crystal, symmetry, case, theory, remark, result, measured
InGaMgO4, R3m, +1% uniaxial strain along [0001], GGA-PBE, -, computed band gap 2.15 eV, -
MgZnO2, C2/m, +1.5% (001) biaxial strain, GGA-PBEsol, -, "hole mass (harmonic mean over directions) 1.610 m_e; energy relative to the unstrained cell 3.901 meV/atom; mean in-plane stress, positive in tension 4.237 GPa", -
HfSn3Se8, P1, -, MACE-MPA-0 (machine-learned potential), -, volume 25.5 Å³/atom, -
Zn6S3SeTe2, P3m1, +0.8% biaxial strain in the (0001) plane, GGA-PBEsol, -, mean electron mass 0.12 m_e, -
PbZnO2, P2_1/m, -, rVV10, -, volume 17.2 Å³/atom, -
GeBiSbSe4, -, sheet, HSE06, -, ionization energy 5.90 eV, -
boron monoarsenide, P6_3/mmc, -, GFN1-xTB (tight binding), -, shear modulus (Hill average) 38.93 GPa; Young's modulus (Hill average) 99.50 GPa; elastic constant C11 399.3 GPa; elastic constant C12 157.9 GPa; elastic constant C13 0.21 GPa; elastic constant C33 24.69 GPa, "BAs (cubic, F-43m): Young's modulus = 388 GPa (single crystal); BAs (zinc blende, F-43m): shear modulus = 128 GPa (single crystal, from measured elastic constants)"
ZnH2O2, -, nanosheet, GGA-PBEsol, -, mean electron mass 0.53 m_e, -
Ba2RuNbO6, P4/mmm, +3% (001) biaxial strain, RPBE, -, density of states within about 0.2 eV of the Fermi level 0.281 states/eV per atom; spin polarisation near the Fermi level -51.52 %; largest spin moment on one atom 0.809 μB, -
YPb2TaO6, P4/mmm, under an applied pressure of 8 GPa, GGA-PBE, -, volume 14.3 Å³/atom, -
LuNaSSe, I4_1md, uniaxial [110] strain of +1%, PBE0+D3(BJ)-ATM, -, computed smallest direct gap 3.580 eV, -
CoAg, P-6m2, -, GGA-PBEsol, -, volume 13.8 Å³/atom, -
Li2MnOF3, C2/m, -, r²SCAN, -, largest spin moment on one atom 3.790 μB, -
Sn2S3Se, P3m1, under an applied pressure of 1.5 GPa, r2SCAN+D3(BJ), -, lattice constant a 3.597 Å; lattice constant c 12.05 Å; density 5.072 g/cm³; mean distance to the nearest neighbour 2.629 Å; mean distance from the Sn site to its 6 nearest neighbours 2.637 Å, -
Fe6PtPd, P4/mmm, +2.4% [100]/[001] shear strain, GGA-PBEsol, -, net moment 2.07 μB/atom, -
TaNbO5, P2_1/m, -, GGA-PBE, doubtful, hole mass (harmonic mean over directions) 2.193 m_e, -
dilanthanum tricarbide, I-43d, uniaxial [111] strain of -1%, MACE-MPA-0 (machine-learned potential), -, "energy relative to the unstrained cell 0.550 meV/atom; uniaxial stress, positive in tension -1.040 GPa", -
In4Se3S, P3m1, -, PBE+D3(BJ), -, lowest optical phonon at the zone centre (negative if imaginary) 18.59 cm⁻¹, -
TaSiC2, P3m1, -, PET-OMat-S (machine-learned potential), -, bulk modulus 194 GPa, -
BaPbSn2O6, P4/mmm, -, r²SCAN, -, mean electron mass 0.25 m_e, -
Y2TiAlO6, Fm-3m, -, SevenNet-0 (machine-learned potential), -, energy of formation -3.07 eV/atom, -
4H-carborundum, -, "+4.5% biaxial strain in (0001), no Poisson relaxation", GW (G₀W₀@PBEsol), -, computed band gap 2.68 eV, "unstrained SiC (4H, P63mc): band gap = 3.26 eV (300 K)"
bcc nickel, -, under an applied pressure of 4.5 GPa, WC, -, density of states within about 0.2 eV of the Fermi level 1.778 states/eV per atom; mean Fermi velocity 2.630 10⁵ m/s; spin polarisation near the Fermi level -47.61 %; largest spin moment on one atom 0.515 μB; enthalpy relative to the hcp structure 75.62 meV/atom, "Ni (fcc, Fm-3m) at ambient pressure: ordered moment = 0.6 μB (for Ni, 0 K, neutron diffraction)"
RbLiF2, C2/c, uniaxial [100] strain of +2.4%, GGA-PBEsol, doubtful, hole mass (harmonic mean over directions) 5.584 m_e, -